Crystal, Space group, Theory, Shear elastic modulus [GPa], Elastic modulus [GPa], Poisson's ratio, Crystallographic density Dx [g/cm^3], Bulk modulus (K) [GPa], Universal anisotropic index, experimental value
InMgSc, P63/mmc, DFT-r2SCAN, 44.2, 107, 0.21, 4.58, 62.5, 0.02, -
iron triantimonide, Im-3, DFT-r2SCAN, 50.9, 123, 0.21, 7.18, 71.6, 0.23, "bulk modulus = 86 GPa (skutterudite (CoAs3 type), powder, high-pressure XRD)"
Y5Sc, P-62m, DFT-r2SCAN, 29.2, 71.6, 0.23, 4.21, 43.5, 0.10, -
Sn2GaMgBa, I-4m2, DFT-r2SCAN, 11.3, 31.0, 0.37, 5.44, 40.5, 0.54, -
Ni3CoLa2Sb4, P-4m2, DFT-r2SCAN, 47.4, 123, 0.30, 8.15, 101, 0.09, -
Al2Zn2S5, P21, DFT-r2SCAN, 29.9, 74.0, 0.24, 3.06, 47.0, 0.23, -
CoSnB2O6, R-3, r2SCAN+U, 82.3, 213, 0.29, 5.08, 162, 0.75, -
Ir3SrGe2, P6/mmm, DFT-r2SCAN, 94.2, 239, 0.27, 12.6, 172, 0.07, -
HgPdLa, P-62m, DFT-r2SCAN, 24.7, 67.4, 0.36, 10.4, 82.1, 0.21, -
ordered La4Sb1.5As1.5, C2, r2SCAN+rVV10, 30.8, 78.9, 0.28, 6.71, 59.3, 0.30, -
K2MoAs2O9, P21/c, DFT-r2SCAN, 19.3, 49.5, 0.28, 3.49, 33.1, 2.1, -
YPtIn6, P4/mmm, DFT-r2SCAN, 19.8, 54.2, 0.37, 8.21, 68.7, 0.26, -
Pd3La3Te4, I-43d, r2SCAN+rVV10, 29.8, 79.8, 0.34, 8.19, 82.3, 0.00, -
Zn2PtSc, Pmmn, DFT-r2SCAN, 47.4, 126, 0.33, 9.88, 120, 0.90, -
ZnRh2Ti, P4/mmm, DFT-r2SCAN, 83.6, 221, 0.32, 9.50, 205, 0.35, -
IrCr5, P4/mmm, DFT-r2SCAN, 111, 257, 0.16, 9.51, 125, 0.06, -
AuNaH2, R-3m, DFT-r2SCAN, 9.1, 24.2, 0.32, 6.38, 20.7, 0.91, -
Ga3Cu4PdCa2, P-4m2, DFT-r2SCAN, 17.1, 47.9, 0.40, 6.23, 78.2, 2.2, -
Sc4RuGa3, P4/mmm, DFT-r2SCAN, 55.6, 140, 0.26, 5.62, 97.0, 0.86, -
CuNiY, P-6m2, DFT-r2SCAN, 21.2, 59.4, 0.40, 6.65, 95.0, 1.1, -
Y(IO3)3, P21/c, DFT-r2SCAN, 24.4, 56.7, 0.16, 5.15, 25.7, 0.80, Y(IO3)3 (phase not stated): density = 5.26 g/cm³ (calculated X-ray density)
Bi2AgBa7O2, I4/mmm, r2SCAN+rVV10, 18.5, 47.2, 0.28, 6.05, 34.7, 0.08, -
SrLa2Si6, P6/mmm, DFT-r2SCAN, 20.9, 57.1, 0.37, 4.48, 72.3, 16, -
In8NiY2, P4/mmm, DFT-r2SCAN, 30.3, 79.1, 0.31, 7.57, 67.9, 0.22, -
SnIn5Ca2, Pbam, DFT-r2SCAN, 21.0, 54.3, 0.29, 6.20, 43.5, 0.19, -
Ga5RhSc3, Amm2, DFT-r2SCAN, 61.5, 153, 0.25, 6.22, 101, 0.06, -
CoPt4Zn, P4/mmm, DFT-r2SCAN, 84.4, 226, 0.34, 17.6, 232, 0.65, -
ZnInAlSe4, I-4, r2SCAN+rVV10, 23.5, 59.7, 0.27, 4.93, 43.4, 1.0, -
CoZr6Ge2, P-62m, DFT-r2SCAN, 52.4, 138, 0.31, 7.08, 122, 1.0, -
IrNa4O4, I4/m, DFT-r2SCAN, 28.6, 72.6, 0.27, 4.87, 52.3, 0.68, -
CuSbS3, R-3, r2SCAN+rVV10, 22.6, 58.0, 0.28, 4.52, 32.8, 7.3, -
Sc6MoSb2, P-62m, DFT-r2SCAN, 47.3, 118, 0.24, 4.93, 76.2, 0.20, -